Computed values

[PBEsol+DMFT at 600 K with a fixed double counting] cubic Co₃AgN (Pm3̄m), double counting: fixed, kelvin: 600: smaller of the magnetic-ion shares of the valence and conduction band edge states in DMFT, taken as 0 when no gap exists or a wide band sets it = 0.0 %, mean long-time local moment on cobalt in dynamical mean-field theory = 1.0 μB
[r2SCAN] LaPdAuSn2 (P4/nmm): D_calc = 9.63 g/cc, energy above the convex hull of competing phases = -19 meV per atom, cohesive energy Ec = 4.39 eV per atom, DOS(EF) = 0.37 per eV per atom
[HSE06] tetragonal KBe₂AsSe (I4mm): calculated E_gap = 2.63 eV
[PBEsol+DMFT at 600 K] layered LiFeO₂: share of the density of states projected onto magnetic ions at the poorer edge of that gap = 46 %
[PBE] Na2PtP2 (Cmcm): D_calc = 4.94 g/cc, energy above the convex hull of competing phases = 176 meV per atom, cohesive energy Ec = 3.26 eV per atom, DOS(EF) = 0.42 per eV per atom
[G0W0 from r²SCAN] Cs₂AgInCl₆ double perovskite: calculated difference between the direct and fundamental G0W0 band gaps without excitonic effects = 0.00 eV
[r2SCAN] CaNiSi₂O₆ clinopyroxene: mean atomic volume = 10.9 Å³/atom [measured: volume 10.88 Å³/atom (diffraction)]
[r2SCAN] jacutingaite-type HgPd₂Se₃: ΔHf = -0.37 eV per atom